DFT results

Formula & Space group & Case & lab value & Theory & Remark & Result \\
\hline
orthorhombic TiMoS$_{5}$ & Pmn2$_{1}$ & - & - & DFT (r2SCAN) & doubtful: it includes the strain energy of another functional's geometry & E$_{f}$ -0.62 eV per atom \\
GeBiSbTe4 & C2/m & +2% biaxial strain in the (001) plane, other dimensions held & - & DFT-PBE & - & elastic strain energy 6.929 meV per atom; mean in-plane stress (negative in compression) 1.649 GPa \\
tetragonal La$_{2}$NiLiSb$_{4}$ & P$\bar{4}$m2 & +2% biaxial strain parallel to (100) & - & DFT (r2SCAN) & - & mean density of states in a window of roughly ±0.2 eV centred on E$_{F}$ 0.406 states/eV per atom; elastic strain energy 7.626 meV per atom; mean in-plane stress (negative in compression) 2.315 GPa \\
orthorhombic CrMnO$_{4}$ & Cmmm & uniaxially strained by +0.8% along [001] & unstrained CrMnO4 (Cmcm): volume = 12.84 Å³/atom (298 K, diffraction) & MACE-MPA-0 (machine-learned potential) & - & average volume per atom 9.9 Å3/atom \\
rhombohedral Cs$_{2}$Cu$_{3}$ZrF$_{12}$ & R$\bar{3}$m & - & - & DFT (LDA) & - & mean density of states in a window of roughly ±0.4 eV centred on E$_{F}$ 0.312 states/eV per atom; near-E$_{F}$ spin polarization -29.14 %; largest atomic spin magnetic moment 0.300 μB \\
monoclinic Al$_{5}$PAs$_{4}$ & Cm & at the lattice parameters of Ga$_{5}$PAs$_{4}$ & - & DFT-PBEsol & - & computed energy band gap 1.25 eV \\
hexagonal Mg$_{3}$Mn$_{3}$Al$_{7}$ & P6$_{3}$/mmc & - & - & DFT-PBE & - & average volume per atom 16.2 Å3/atom \\
Ir2Cu & I4/mcm & -2% biaxial strain in the (001) plane & - & PET-OMAD-S (machine-learned potential) & - & average volume per atom 13.1 Å3/atom \\
SnSi2CGe2 & P3m1 & +1% biaxial strain in the (0001) plane & - & DFT-PBEsol & - & computed energy band gap 0.00 eV \\
orthorhombic InS & Pnnm & - & a = 4.451, b = 10.65, c = 3.946 Å (orthorhombic, single crystal, 275 K, single-crystal X-ray diffraction, on the paper's own axes), density = 5.2 g/cm³ (orthorhombic, 298 K) & DFT-PBEsol & - & unit-cell parameter a 4.383 Å; lattice constant b 10.68 Å; c lattice constant 3.949 Å; calculated density 5.279 g/cm³; mean NN distance 2.516 Å \\
tetragonal ReMoO$_{6}$ & P4/mmm & - & - & DFT-PBEsol & - & mean density of states in a window of roughly ±0.2 eV centred on E$_{F}$ 0.157 states/eV per atom \\
vacancy-ordered double perovskite Rb2SnBr6 & Fm-3m & -0.5% biaxial strain in the (110) plane & - & PET-OMat-S+D3(BJ) (machine-learned potential) & - & average volume per atom 33.9 Å3/atom \\